DFT results

We ran r2SCAN on wurtz-stannite Li2CdSnS4 and found that its shear modulus is 16.3 GPa, its Young's modulus is 43.0 GPa, its Poisson ratio is 0.32, its density is 3.39 g/cm³, its hydrostatic bulk modulus is 39.0 GPa and its universal anisotropy index is 0.27.

When K2Pb3(CO3)3F2 (P63/mmc) is calculated with r2SCAN+rVV10, the shear modulus is 22.1 GPa, the Young's modulus is 58.6 GPa, the Poisson ratio is 0.32, the density is 5.51 g/cm³, the hydrostatic bulk modulus is 53.7 GPa and the universal anisotropy index is 0.71.

When Mn1 O2 Zn1 (Pna21) is calculated with r2SCAN+U, the shear modulus is 32.0 GPa, the Young's modulus is 89.0 GPa, the Poisson ratio is 0.39, the density is 5.03 g/cm³, the hydrostatic bulk modulus is 134 GPa and the universal anisotropy index is 0.06.

When C1 N4 Sc5 (I4/m) is calculated with r2SCAN, the shear modulus is 139 GPa, the Young's modulus is 338 GPa, the Poisson ratio is 0.22, the density is 4.17 g/cm³, the hydrostatic bulk modulus is 201 GPa and the universal anisotropy index is 0.01.

We ran r2SCAN on Al2 La1 Rh1 (Cmcm) and found that its shear modulus is 37.3 GPa, its Young's modulus is 96.8 GPa, its Poisson ratio is 0.30, its density is 5.94 g/cm³, its hydrostatic bulk modulus is 74.3 GPa and its universal anisotropy index is 1.2.

We ran r2SCAN on Pd7 Te2 Y1 (I4/mmm) and found that its shear modulus is 28.8 GPa, its Young's modulus is 80.2 GPa, its Poisson ratio is 0.39, its density is 9.61 g/cm³, its hydrostatic bulk modulus is 122 GPa and its universal anisotropy index is 1.9.

We ran r2SCAN on Au6 La2 Si3 (P-62m) and found that its shear modulus is 29.7 GPa, its Young's modulus is 81.5 GPa, its Poisson ratio is 0.37, its density is 11.3 g/cm³, its hydrostatic bulk modulus is 104 GPa and its universal anisotropy index is 0.68.

When Al4 Cu1 Zr2 (Cmcm) is calculated with r2SCAN, the shear modulus is 68.1 GPa, the Young's modulus is 172 GPa, the Poisson ratio is 0.26, the density is 4.91 g/cm³, the hydrostatic bulk modulus is 120 GPa and the universal anisotropy index is 0.86.

When Al1 Te2 Zr6 (P-62m) is calculated with r2SCAN, the shear modulus is 49.1 GPa, the Young's modulus is 129 GPa, the Poisson ratio is 0.31, the density is 6.92 g/cm³, the hydrostatic bulk modulus is 113 GPa and the universal anisotropy index is 0.14.

When Ca4MgS5 (Immm) is calculated with r2SCAN, the shear modulus is 43.8 GPa, the Young's modulus is 107 GPa, the Poisson ratio is 0.22, the density is 2.60 g/cm³, the hydrostatic bulk modulus is 64.0 GPa and the universal anisotropy index is 0.13.

When Zr2GeSb (R-3m) is calculated with r2SCAN, the shear modulus is 56.7 GPa, the Young's modulus is 144 GPa, the Poisson ratio is 0.27, the density is 6.90 g/cm³, the hydrostatic bulk modulus is 106 GPa and the universal anisotropy index is 1.6.

When Ag1 O8 Te2 Y1 (I-4) is calculated with r2SCAN, the shear modulus is 32.8 GPa, the Young's modulus is 88.6 GPa, the Poisson ratio is 0.35, the density is 6.09 g/cm³, the hydrostatic bulk modulus is 97.7 GPa and the universal anisotropy index is 0.73.

When Mg7Al22O40 (Cm) is calculated with r2SCAN, the shear modulus is 112 GPa, the Young's modulus is 284 GPa, the Poisson ratio is 0.27, the density is 3.61 g/cm³, the hydrostatic bulk modulus is 203 GPa and the universal anisotropy index is 0.94.

We ran r2SCAN on Tm-124 (Ba2TmCu4O8) and found that its shear modulus is 51.0 GPa, its Young's modulus is 134 GPa, its Poisson ratio is 0.31, its density is 6.88 g/cm³, its hydrostatic bulk modulus is 111 GPa and its universal anisotropy index is 2.0.

When I3 Ru1 Y3 (P21/m) is calculated with r2SCAN+rVV10, the shear modulus is 19.0 GPa, the Young's modulus is 47.3 GPa, the Poisson ratio is 0.24, the density is 5.63 g/cm³, the hydrostatic bulk modulus is 29.8 GPa and the universal anisotropy index is 0.23.

When Ba2 Ga1 S5 Ti1 (Cmc21) is calculated with r2SCAN+rVV10, the shear modulus is 28.0 GPa, the Young's modulus is 70.8 GPa, the Poisson ratio is 0.26, the density is 4.20 g/cm³, the hydrostatic bulk modulus is 49.4 GPa and the universal anisotropy index is 0.61.

We ran r2SCAN on C2 N1 O3 Sc6 (C2/m) and found that its shear modulus is 137 GPa, its Young's modulus is 329 GPa, its Poisson ratio is 0.20, its density is 4.22 g/cm³, its hydrostatic bulk modulus is 184 GPa and its universal anisotropy index is 0.03.

We ran r2SCAN on As2 Au1 Ni1 Sr2 (P-6m2) and found that its shear modulus is 35.2 GPa, its Young's modulus is 90.0 GPa, its Poisson ratio is 0.28, its density is 6.88 g/cm³, its hydrostatic bulk modulus is 64.5 GPa and its universal anisotropy index is 0.27.

When BaBiO3 (Pm-3m) is calculated with r2SCAN, the shear modulus is 64.9 GPa, the Young's modulus is 165 GPa, the Poisson ratio is 0.27, the density is 7.85 g/cm³, the hydrostatic bulk modulus is 122 GPa and the universal anisotropy index is 0.24. When BaBiO3 (C2/m) is measured, the bulk modulus is 157 GPa (high-pressure X-ray diffraction). When BaBiO3 (orthorhombic) is measured, the density is 7.88 g/cm³.

We ran r2SCAN on Ru2 Ti3 W1 (P4/mmm) and found that its shear modulus is 97.8 GPa, its Young's modulus is 256 GPa, its Poisson ratio is 0.31, its density is 9.83 g/cm³, its hydrostatic bulk modulus is 220 GPa and its universal anisotropy index is 0.06.

We ran r2SCAN on Cu1 Ga4 Ni3 Y2 (P-4m2) and found that its shear modulus is 30.8 GPa, its Young's modulus is 85.0 GPa, its Poisson ratio is 0.38, its density is 7.14 g/cm³, its hydrostatic bulk modulus is 117 GPa and its universal anisotropy index is 1.4.

When B1 La3 S6 (Cmc21) is calculated with r2SCAN, the shear modulus is 23.6 GPa, the Young's modulus is 62.8 GPa, the Poisson ratio is 0.33, the density is 4.15 g/cm³, the hydrostatic bulk modulus is 61.6 GPa and the universal anisotropy index is 0.21.

When Ca1 In5 Pd1 (P4/mmm) is calculated with r2SCAN, the shear modulus is 26.8 GPa, the Young's modulus is 69.6 GPa, the Poisson ratio is 0.30, the density is 7.19 g/cm³, the hydrostatic bulk modulus is 57.3 GPa and the universal anisotropy index is 0.19.

When Ga2S3 (Imm2) is calculated with r2SCAN, the shear modulus is 24.6 GPa, the Young's modulus is 60.4 GPa, the Poisson ratio is 0.23, the density is 3.56 g/cm³, the hydrostatic bulk modulus is 35.5 GPa and the universal anisotropy index is 1.4. In experiments on Ga2S3 (Cc), the bulk modulus is 49 GPa (powder, high-pressure X-ray diffraction data of Lai et al.). In experiments on Ga2S3 (α), the density is 3.65 g/cm³.